When MgCdY6In4 (P4/mmm) is calculated with HSE, the formation energy is -0.51 eV atom⁻¹.

We ran r²SCAN on MgCdTeSe (P4/mmm) and found that its formation energy is -0.81 eV atom⁻¹.

We ran MACE-MPA-0 (machine-learned potential) on InAsS2 (R-3m) and found that its formation energy is -0.09 eV atom⁻¹.

When Li4H16As3PC4O12 (P1) is calculated with optPBE-vdW (remark: doubtful: it includes the strain energy of another functional's geometry), the formation energy is -1.06 eV atom⁻¹.

We ran PET-OMat-S (machine-learned potential) on Zr2SbP (P6_3/mmc) and found that its formation energy is -1.14 eV atom⁻¹.

We ran r2SCAN+rVV10 on Sn9Ge3Si8 (C2) (remark: doubtful: it includes the strain energy of another functional's geometry) and found that its formation energy is 0.14 eV atom⁻¹.

Experiment gives RbUF6 (C2/m) a formation enthalpy of -2720 kJ/mol (298.15 K, solution calorimetry). When RbUF6 (R-3) is calculated with HSE, the formation energy is -3.72 eV atom⁻¹.

When CCl3F3Si (C2/m) is calculated with HSE06+D3(BJ) (remark: doubtful: it includes the strain energy of another functional's geometry), the formation energy is -1.54 eV atom⁻¹.

When CIn4Cl6O (R3m) is calculated with r2SCAN+rVV10, the formation energy is -0.91 eV atom⁻¹.

We ran HSE on FeTe3 (P2_1/m) (remark: doubtful: it includes the strain energy of another functional's geometry) and found that its formation energy is 0.31 eV atom⁻¹.

When Ag6SbNbS8 (P-4m2) is calculated with r²SCAN, the formation energy is -0.30 eV atom⁻¹.

When Sn3TiTeSe7 (Cm) is calculated with rev-vdW-DF2, the formation energy is -0.45 eV atom⁻¹.

We ran rev-vdW-DF2 on ZrTiPt2Pd4 (P4/mmm) and found that its formation energy is -0.83 eV atom⁻¹.

We ran SevenNet-l3i5 (machine-learned potential) on Mg6Ir4ZnCdSi4 (Cm) and found that its formation energy is -0.47 eV atom⁻¹.

We ran MACE-MPA-0 (machine-learned potential) on CrPt5 (P4/mmm) and found that its formation energy is -0.13 eV atom⁻¹.

When Ta2WVS8 (Imm2) is calculated with r2SCAN+rVV10 (remark: doubtful: it includes the strain energy of another functional's geometry), the formation energy is -1.12 eV atom⁻¹.